We ran HSE06@PBE on the (11-20) surface of ordered Zn0.5Cd0.5Se (space group R3m) (film thickness 6.2 Å) and found that its computed lowest direct bandgap is 2.544 eV. Measurements on bulk Zn0.5Cd0.5Se (alloy, F-43m) find a band gap of 2.1 eV (experimental value quoted from Adachi's 2009 compilation).

When a (100)-oriented slab of NbO4Ti (film thickness ca. 13 Å, Miller indices {110} in the underlying tetragonal lattice, S substitution at the outermost O positions) is calculated with HSEsol, the magnetization M is 0.08 Bohr magnetons per atom.

We ran PET-MAD-S 1.6 (machine-learned potential) on ordered Hf0.5Zr0.5STe (space group Pm) (remark: doubtful: it includes the strain energy of another functional's geometry) and found that its formation energy from the elements is -1.41 eV atom⁻¹.

We ran PBE on the (100) surface of AlGa2Sb3 (space group I-4m2) (film thickness 4.4 Å) and found that its surface energy γ is 0.39 J/m2.